{"compound": "Heusler YCu2In", "space_group": "Fm-3m", "method": "PBEsol", "remark": "doubtful: two programs disagree under PBEsol", "phonon-limited resistivity at 300 K [μΩ cm]": 16.4}
{"compound": "hexagonal TiAg3", "space_group": "No. 194", "system": "-1% biaxial strain in the (0001) plane", "method": "r2SCAN", "remark": "doubtful", "lowest optical phonon at the zone centre (negative if imaginary) [cm⁻¹]": -162.3}
{"compound": "tetragonal WGe2", "space_group": "No. 139", "expt.": "a = 3.32, c = 8.192 Å (powder, diffraction), density 12.1 g/cm³ (MoSi2 type, X-ray density, Ge-rich limit of homogeneity range, X-ray powder diffraction)", "method": "r2SCAN", "lattice constant a [Å]": 3.323, "lattice constant c [Å]": 8.183, "density [g/cm³]": 12.10, "mean distance to the nearest neighbour [Å]": 2.671}
{"compound": "trigonal In2GaAl3Sb6", "space_group": "No. 156", "method": "PET-OMat-S (machine-learned potential)", "bulk modulus [GPa]": 43}
{"compound": "orthorhombic BaSr2CaTe4", "space_group": "No. 65", "method": "LC-ωPBE", "calculated band gap [eV]": 6.64}
{"compound": "InFeB2O6", "space_group": "R-3", "system": "-1% uniaxial strain along [11-20]", "method": "r2SCAN+rVV10", "remark": "not the ground state", "largest spin moment on one atom [μB]": 4.127}
{"compound": "Ba5V4O15", "space_group": "P-3m1", "method": "r2SCAN+D3(BJ)", "mean electron mass [m_e]": 1.30}
{"compound": "orthorhombic NbW2RuC4", "space_group": "No. 35", "method": "r2SCAN", "density [g/cm³]": 12.10, "mean distance to the nearest neighbour [Å]": 2.184, "lattice constant a [Å]": 5.638, "lattice constant b [Å]": 5.847, "lattice constant c [Å]": 5.077, "mean distance from the Ru site to its 6 nearest neighbours [Å]": 2.214}
{"compound": "monoclinic Cs2Ga2Bi2O", "space_group": "No. 12", "method": "HSE06", "density [g/cm³]": 6.080, "mean distance to the nearest neighbour [Å]": 2.565, "lattice constant a [Å]": 13.13, "lattice constant b [Å]": 4.559, "lattice constant c [Å]": 8.962, "β of the conventional cell [°]": 121.3}
{"compound": "RhPSe", "space_group": "P213", "system": "at 10 GPa", "method": "PBEsol", "remark": "without LO-TO splitting", "top optical phonon [cm-1]": 424}
{"compound": "rhombohedral HgGa4P4S", "space_group": "No. 160", "method": "PBEsol", "remark": "doubtful", "static permittivity": 14.0}
{"compound": "monoclinic Nb6C2ON3", "space_group": "No. 8", "system": "+2.4% biaxial strain in the (001) plane, other dimensions held", "method": "PBEsol", "lowest optical phonon at the zone centre (negative if imaginary) [cm⁻¹]": 174.0}